DFT results

crystal; space group; system; functional; remark; result; experiment
cubic AlP; -; +0.8% biaxial strain in the (001) plane; PBE; -; cell volume per atom 21.1 Å3/atom; -
zinc-blende InP; F-43m; -; LDA; -; bulk modulus 70 GPa; bulk modulus 71 GPa (cubic)
hexagonal AlTi; P-6m2, no. 187; -; EAM (force field); -; cell volume per atom 17.6 Å3/atom; -
cubic Fe4NiCo3; Im-3m, no. 229; -; MACE-MPA-0 (machine-learned potential); -; "shear modulus (VRH average) 88.10 GPa; Young's modulus (Voigt–Reuss–Hill average) 230.3 GPa; elastic stiffness constant C11 257.0 GPa; elastic stiffness constant C12 170.1 GPa; elastic stiffness constant C44 140.9 GPa; Poisson's ratio νH in the Hill approximation 0.307"; -
WMoN2; Imm2; -2.4% uniaxial strain along [010]; MACE-MPA-0 (machine-learned potential); -; cell volume per atom 9.8 Å3/atom; -
monoclinic ordered Hf0.5Ti0.5B; P21/m, no. 11; -; PBE; -; average DOS within approximately ±0.2 eV of the Fermi level 0.509 states/eV per atom; -
trigonal Pb3C2Ge; P3m1, no. 156; -; PBEsol; -; average DOS within approximately ±0.4 eV of the Fermi level 0.239 states/eV per atom; -
rock-salt SnP; Fm-3m; -4.5% uniaxial strain along [001]; MACE-MPA-0 (machine-learned potential); without LO-TO splitting; highest Γ-point phonon frequency 229 cm^-1; -
Sc3CoB2C2; Imm2; +0.5% biaxial strain in the (010) plane; PBEsol; -; "maximum distance from Co to its first-shell neighbors 2.071 angstrom; (010) out-of-plane strain -0.498 %"; -
rhombohedral ordered Hg0.5Cd0.5Se0.5Te0.5; R3m, no. 160; -; PBEsol; -; cell volume per atom 24.8 Å3/atom; -
W3S5Se; Cm; +3% biaxial strain in the (001) plane; PET-OMat-S+D3(BJ) (machine-learned potential); -; cell volume per atom 18.8 Å3/atom; -
wurtzite CdTe; P63mc; -; PBE; -; "lattice parameter a 4.675 angstrom; unit cell dimension c 7.666 angstrom; density 5.493 g/cm^3; ⟨dNN⟩ 2.866 angstrom"; a = 4.57, c = 7.47 Å (wurtzite, 298 K), density 5.9 g/cm³ (wurtzite, 300 K)
wurtzite GaP; -; -; RPBE; -; cell volume per atom 21.8 Å3/atom; GaP (F-43m): volume 20.24 Å³/atom (diffraction)
tetragonal Ti2LaNaO6; I-42m, no. 121; -; LDA; doubtful: it includes the strain energy of another functional's geometry; formation energy -3.37 eV per atom; -
hexagonal ordered W0.5Mo0.5SSe; P-6m2, no. 187; -1% uniaxial strain along [1-100]; GFN1-xTB (tight binding); -; "strain energy 0.939 meV/atom; applied uniaxial stress (σ > 0 for tension) -1.652 GPa"; -
hexagonal CaKCO3F; P-6m2, no. 187; +1% biaxial strain in the (0001) plane; revTPSS; -; effective mass of electrons 0.61 m_0; -
orthorhombic CoRu2Mn; Imm2, no. 44; on the lattice of MnFe2Co; r2SCAN; -; "average DOS within approximately ±0.2 eV of the Fermi level 0.861 states/eV per atom; average Fermi velocity 3.261 10⁵ m/s; DOS spin polarization near EF 8.41 %; largest atomic spin magnetic moment 2.724 μB"; -
Zn2PCl; -; sheet, on the lattice of Zn2PBr; PBE; -; theoretical band gap Eg 0.50 eV; -
PbSi5N8; F-43m; -; PET-OMAD-S (machine-learned potential); -; cell volume per atom 9.3 Å3/atom; -
InScN2; P-4m2; +1% biaxial strain in the (001) plane; PBEsol; without LO-TO splitting; highest Γ-point phonon frequency 577 cm^-1; -
hexagonal MoN; P63/mmc, no. 194; -2% biaxial strain in the (0001) plane; PBE+rVV10L; -; theoretical band gap Eg 0.00 eV; unstrained MoN (phase not stated): band gap 0 eV (a metal, no gap)
rhombohedral GeSe; R3m, no. 160; -; PW91; doubtful: it includes the strain energy of another functional's geometry; total energy with respect to the NaCl-type structure -13.41 meV/atom; -
Sc3GaN4; I4/mmm; -; r2SCAN; -; cell volume per atom 11.0 Å3/atom; -
trigonal Al2NP; P3m1, no. 156; +1.2% uniaxial strain along [1-100]; PBE; -; ⟨ε⊥⟩ -0.286 %; -
tetragonal Li3PS4; I-42m, no. 121; -0.75% biaxial strain in the (110) plane; PBE+D3(BJ); doubtful; effective mass of electrons 1.14 m_0; -
Ga4PN3; P-43m; at 15 GPa; SevenNet-l3i5+D3(BJ) (machine-learned potential); -; lowest zone-center optical phonon frequency (negative if imaginary) 131.0 cm^-1; -
Ge2VSbS5; P3m1; -; rVV10; -; "lattice parameter a 3.812 angstrom; unit cell dimension c 15.19 angstrom; density 4.154 g/cm^3; ⟨dNN⟩ 2.615 angstrom"; -
hexagonal In2Ca; P63/mmc, no. 194; -; PBEsol; -; theoretical band gap Eg 0.00 eV; -
orthorhombic InSc2YN4; Pmm2, no. 25; +2% biaxial strain in the (001) plane; r2SCAN; -; effective mass of electrons 0.32 m_0; -
Li7AgO4; P-43m; -; PBE+D2; -; cell volume per atom 9.1 Å3/atom; -
Ga6P4SbAs; Cm; -; HSE06@PBE; -; theoretical band gap Eg 1.53 eV; -
monoclinic W2VNb; Cm, no. 8; -; r2SCAN; -; average DOS within approximately ±0.4 eV of the Fermi level 0.770 states/eV per atom; -